AuSn (space group P63/mmc, no. 194) by r2SCAN+SOC -> volume 27.1 Å³/atom
CPV8 (space group P4/mmm, no. 123), external pressure of 6 GPa by DFT (LDA) -> volume 13.0 Å³/atom
CaHfMoO6 (space group P312) by DFT-PBEsol -> volume 13.2 Å³/atom
MgZnO2 (space group P3m1), at 5 GPa by DFT-PBE -> volume 11.9 Å³/atom
Ge2Si (space group I-4m2), +1% biaxial strain in the (110) plane by rev-vdW-DF2 -> volume 23.0 Å³/atom
MoN2W (space group Pmc21, no. 26), (010) biaxial strain, ε = -2.4% by rSCAN -> volume 9.8 Å³/atom
wurtzite cadmium monoxide (space group P63mc, no. 186) by DFT-PBEsol -> volume 16.3 Å³/atom; vs lab value: CdO (Fm-3m): volume 12.94 Å³/atom (diffraction)
NbO10Sb2Ta (space group Pm, no. 6), (100) biaxial strain, ε = -1.5% by DFT-PBEsol -> volume 13.5 Å³/atom
skutterudite iridium triantimonide, uniaxial strain ε = +0.8% along [111] by MACE-MPA-0+D3(BJ) (machine-learned potential) -> volume 25.1 Å³/atom; vs lab value: unstrained IrSb3 (Im-3): volume 24.76 Å³/atom (diffraction)
LaO7ScSi2 (space group C2, no. 5) by MACE-MPA-0+D3(BJ) (machine-learned potential) -> volume 12.8 Å³/atom
SSeZn2 (space group R3m, no. 160), uniaxial strain ε = +1.6% along [0001] by DFT-PBE -> volume 22.5 Å³/atom
MoO9W2 (space group P-3m1, no. 164), uniaxial strain ε = +1.6% along [0001] by CHGNet 0.3.0 (machine-learned potential) -> volume 14.4 Å³/atom
GeI2MgO2 (space group Pmm2, no. 25) by PBE+D3(BJ) -> volume 20.7 Å³/atom
CoFe2Ni (space group P4/mmm, no. 123) by DFT-PBEsol -> volume 11.0 Å³/atom
Mo3S4Se4W (space group P3m1, no. 156) by MACE-MPA-0+D3(BJ) (machine-learned potential) -> volume 19.0 Å³/atom
S3TaTl (space group Pnma, no. 62), uniaxial strain ε = +0.75% along [100] by DFT-PBEsol -> volume 22.4 Å³/atom; vs lab value: unstrained S3TaTl (Pnma): volume 22.97 Å³/atom (diffraction)
InAlSb2 (space group P3m1), +1% biaxial strain in the (0001) plane by RPBE -> volume 34.9 Å³/atom
NaI (space group Fm-3m) by DFT (r2SCAN) -> volume 33.5 Å³/atom; vs lab value: volume 33.90 Å³/atom (diffraction)
NaCl-type indium monoantimonide, uniaxial strain ε = +1% along [111] by DFT-PBEsol -> volume 27.5 Å³/atom; vs lab value: unstrained InSb (F-43m): volume 33.85 Å³/atom (diffraction)
bismuth monotelluride (space group Fm-3m, no. 225) by SCAN -> volume 33.2 Å³/atom; vs lab value: volume 33.85 Å³/atom (diffraction)
AgAuGa4 (space group Pmn21, no. 31), (010) biaxial strain, ε = -0.8% by DFT-PBEsol -> volume 17.5 Å³/atom
Cd2S4SeZn3 (space group R3m, no. 160), (0001) biaxial strain, ε = -3.6% by DFT-PBEsol -> volume 20.9 Å³/atom
Si6Ta2Ti (space group C222, no. 21) by DFT-PBE -> volume 14.5 Å³/atom
bismuth sulphide (space group R-3m, no. 166), uniaxial strain ε = -2% along [11-20] by PBE+D3(BJ) -> volume 25.2 Å³/atom; vs lab value: unstrained Bi2S3 (Pnma): volume 25.35 Å³/atom (diffraction)